Mo₅V₃ in Im3̄m, No. 229 / DFT-PBEsol / lowest zone-centre optic mode frequency (negative when imaginary): 188.0 1/cm
BiS₂Sc₅Se₃Si in Cm, No. 8 / PET-OMat-S (machine-learned potential) / atomic volume: 21.7 Å^3/atom
HfZrSe10 in Amm2, -1.2% biaxial strain in the (001) plane / r2SCAN+rVV10 / calculated electronic band gap: 0.00 eV
In₂PdRh in Pm3̄m, No. 221 / vdW-DF-C09 (remark: doubtful: it includes the strain energy of another functional's geometry) / formation enthalpy: -0.43 eV atom⁻¹
alpha-carbon monoxide, external pressure of 1.5 GPa / HSE06+D3 / calculated electronic band gap: 7.61 eV
Fe₃Nb₂Sn₂ in R3m, No. 160 / AM05 / average electron effective mass: 0.36 m₀
HfPdSi₄Zr₂ in Pm, No. 6, ε_[100] = +3.6%, uniaxial / DFT (r2SCAN) / largest Zr–ligand distance in the first coordination shell: 3.100 Å / average strain perpendicular to the loading direction: -1.619 %
Ba₂BrP in R3̄m, No. 166 / DFT-PBEsol / calculated electronic band gap: 1.09 eV
BiMoN₃ in Ama2, No. 40, ε_[100] = -1%, uniaxial / DFT (r2SCAN) / average electron effective mass: 0.45 m₀
hcp elemental iron in P6₃/mmc, No. 194, +1.2% [112̄0]/[11̄00] shear strain / r2SCAN+rVV10 / density of states within about 0.2 eV of the Fermi energy: 1.152 states/eV per atom / mean Fermi velocity ⟨v_F⟩: 3.737 10⁵ m/s / energy difference ΔE with respect to the unstrained lattice: 0.906 meV per atom / stress in shear: 2.440 GPa
Mo₄NiPt₂Rh in Amm2, No. 38 / MACE-MPA-0 (machine-learned potential) / formation enthalpy: -0.12 eV atom⁻¹
Cd₄S₂SeTe in P3m1, No. 156 / DFT (r2SCAN) / atomic volume: 28.4 Å^3/atom
Al₃Mn₂Pt in Pmmm, No. 47, spiral order, spins rotating in 90° steps / DFT-PBEsol / total magnetic moment per atom: 0.00 μB per atom
CeMgNi₂P₂ in P3̄m1, No. 164 / DFT-PBEsol / C33: 82.59 GPa / C44: 63.09 GPa / Poisson's ratio (Voigt–Reuss–Hill average): 0.277 / longitudinal wave velocity of the polycrystalline aggregate: 5.326 km s⁻¹ / v_t (polycrystal): 2.957 km s⁻¹ / Debye temperature Θ_D from the average sound velocity: 396.6 K
CrN₄RuTi₂ in P6̄m2, No. 187 / SevenNet-l3i5 (machine-learned potential) / formation enthalpy: -0.74 eV atom⁻¹
Nb3Mo5 in Imm2 / DFT-PBEsol / atomic volume: 16.1 Å^3/atom
C₃H₉ClSi in P2₁/m, No. 11, external pressure of 1 GPa / r2SCAN+rVV10 / atomic volume: 9.8 Å^3/atom [observed: C3H9ClSi (P21/m) at ambient pressure: volume 11.72 Å³/atom (157 K, diffraction)]
Cl₅Hf₂O in I4/mmm, No. 139, biaxially strained by -2% in the (001) plane / DFT (r2SCAN) / calculated electronic band gap: 0.00 eV
Al₃CoCuPt in Pmm2, No. 25 / hybrid DFT (HSE06) / calculated electronic band gap: 0.00 eV
As₂BIn₂Sb in Imm2, No. 44, ε_[100] = +1%, uniaxial / PET-MAD-S 1.6 (machine-learned potential) / energy difference ΔE with respect to the unstrained lattice: 0.261 meV per atom / applied uniaxial stress (σ > 0 for tension): 0.431 GPa
Ag₂Au₆Mn in C2/m, No. 12, +2.4% (100) biaxial strain, out-of-plane dimension fixed / DFT (r2SCAN) / total magnetic moment per atom: 0.50 μB per atom
InSSbTe₂ in Imm2, No. 44 / OFR2 / density of states within about 0.2 eV of the Fermi energy: 0.480 states/eV per atom
InGa5Te3Se3 in Cm / HLE17 / average electron effective mass: 0.33 m₀
C₄CrNb₂Zr in R3m, No. 160 / MACE-MPA-0 (machine-learned potential) / bulk modulus B_0: 283 GPa
As₂CrMo in Pmc2₁, No. 26, external pressure of 8 GPa / DFT (LDA) / density of states within about 0.2 eV of the Fermi energy: 0.819 states/eV per atom
Co₃IrNb₂ in R3̄m, No. 166 / DFT (r2SCAN) / density of states within about 0.2 eV of the Fermi energy: 1.472 states/eV per atom
Mo₂N₂TiV in Amm2, No. 38 / MACE-MPA-0 (machine-learned potential) / lowest zone-centre optic mode frequency (negative when imaginary): -87.43 1/cm
C₆HfTa₆V₂ in Immm, No. 71, biaxially strained by -3.6% in the (010) plane / DFT-PBEsol (remark: doubtful: the average over energy may be far from the value at the Fermi level itself, and can even change the other way) / density of states within about 0.4 eV of the Fermi energy: 0.433 states/eV per atom
Zr5TeS3 in Cm / DFT-PBEsol / density of states within about 0.2 eV of the Fermi energy: 0.645 states/eV per atom
CrPPt₅ in P4/mmm, No. 123, antiferromagnetic order between adjacent (001) planes / DFT (LDA) (remark: doubtful: it includes the strain energy of another functional's geometry) / energy difference ΔE relative to the ferromagnetically initialised solution: 41.29 meV per Cr atom
C₈H₆N₂O₂S₄ in P1̄, No. 2, external pressure of 3 GPa / mTASK / calculated direct band gap: 1.514 eV
GeMg₂Se₄ in Fd3̄m, No. 227 / DFT-PBEsol / atomic volume: 22.8 Å^3/atom